Calculated properties

Q: What does GGA-PBE give for WMoO6 in P4/n, #85?
A: The volume per atom is 14.3 A^3/atom.

Task: estimate the GGA-PBEsol result for InBNP in P3m1, #156.
Answer: ΔE_f -0.20 eV/atom

Q: What does GGA-PBE give for a two-dimensional (2D) nanosheet of VSeTe?
A: The total magnetic moment per atom is 0.33 μB/atom.

Task: estimate the GGA-PBEsol result for VGe3 in Pm-3n, #223.
Answer: total magnetic moment per atom 0.40 μB/atom

Q: What does PW91 give for a sheet of Bi2Te2S?
A: The directionally averaged hole effective mass (harmonic mean) is 0.362 m₀.

Q: What does GGA-PBE give for Cu2FeGeS4 in Fmm2?
A: The largest on-site spin moment is 3.091 μB.
Measurements on Cu2FeGeS4 (I-42m) find an ordered moment of 3.5 μB (for Fe, 4.2 K, powder neutron diffraction).

Q: What does GGA-PBEsol give for KBiS2 in R-3m?
A: The volume per atom is 27.0 A^3/atom.
In the lab, it shows a volume of 27.18 Å³/atom (293 K, diffraction).

Q: What does GGA-PBE give for InAlPSb in R3m, #160?
A: The ρ is 5.406 g/cm³, the ⟨d_NN⟩ is 2.695 Å, the lattice parameter a is 3.805 Å, the unit cell dimension c is 21.65 Å and the mean distance between the phosphorus site and the 6 closest atoms is 2.671 Å.

Q: What does PET-OMat-S (machine-learned potential) give for GaAlN2 in P3m1 (-1% biaxial strain in the (0001) plane)?
A: The volume per atom is 11.0 A^3/atom.

Q: What does revPBE give for HfWN2 in P-6m2, #187 (under uniaxial strain of -2.4% in the [0001] direction)?
A: The calculated bandgap is 0.00 eV.

Q: What does GGA-PBE give for a sheet of RuPd4AlI2?
A: The vacuum work function is 4.78 eV.

Q: What does SevenNet-l3i5 (machine-learned potential) give for Ge2ZrSiO6 in P4/mmm, #123 (remark: without LO-TO splitting)?
A: The highest-frequency Γ mode without LO–TO splitting is 892 cm-1.

Task: estimate the r²SCAN result for SrMg2As2 in P-3m1, #164.
Answer: calculated bandgap 1.72 eV

Task: estimate the PET-OMat-S (machine-learned potential) result for MgFeO2 in R-3m.
Answer: softest optical mode frequency at q = 0 (negative if unstable) 190.5 cm-1

Q: What does SevenNet-l3i5 (machine-learned potential) give for Si2GeO6 in C222, #21 (biaxially strained by +2.25% in the (001) plane, cell otherwise fixed)?
A: The strain energy E_s is 11.19 meV/atom and the ⟨σ_∥⟩ (tension positive) is 5.208 GPa.

Task: estimate the GGA-PBEsol result for YScAlN3 in Imm2, #44.
Answer: volume per atom 11.4 A^3/atom